DFT results

Formula & Symmetry & Method & Remark & Mean atomic volume [Å³ per atom] & measured \\
\hline
Se2 Te1 & C2, No. 5 & PET-MAD-S 1.6 (machine-learned potential) & doubtful: it relaxed to a cell whose proportions differ from the given one's by over 8% & 31 & - \\
AlB3N4 & P63mc & DFT-PBE & - & 7 & - \\
Al1 In1 N5 Sc3 & Cm, No. 8 & PET-MAD-S 1.6 (machine-learned potential) & - & 11 & - \\
ZnSiO3 (zinc metasilicate) & C2/m, No. 12 & SevenNet-0 (machine-learned potential) & - & 10 & ZnSiO3 (C2/c): volume 11.05 Å³/atom (diffraction) \\
orthorhombic tridymite (silicon(IV) oxide) & C222_1, No. 20 & Vashishta (force field) & - & 14 & volume 15.08 Å³/atom (diffraction) \\
WMoSe3Te & Pmn21 & PBE+D3(BJ) & - & 21 & - \\
Al8Sb7As & Fmm2 & DFT-PBEsol & - & 28 & - \\
Al1 Li4 O6 Ta1 & Amm2, No. 38 & DFT-PBEsol & - & 11 & - \\
Hf2 O12 Sr4 Ti1 Zr1 & P4/m, No. 83 & MACE-MPA-0+D3(BJ) (machine-learned potential) & - & 13 & - \\
HfVO4 & I-4m2 & MACE-MPA-0 (machine-learned potential) & - & 13 & - \\
Ti2GeO6 & C222 & DFT-PBE & - & 19 & - \\
KYF4 (potassium yttrium tetrafluoride) & R-3m, No. 166 & DFT (LDA) & - & 15 & KYF4 (P32): volume 15.83 Å³/atom (293 K, diffraction) \\
Na1 O1 S2 Ta1 & P4/mmm, No. 123 & DFT (LDA) & - & 18 & - \\
GeSc2Te4 & I-4m2 & DFT (LDA) & - & 27 & - \\
Cu1 Pt1 Te2 & P4/mmm, No. 123 & DFT (r2SCAN) & - & 21 & - \\
wurtzite gallium(III) antimonide & P6_3mc, No. 186 & DFT-PBE & - & 30 & - \\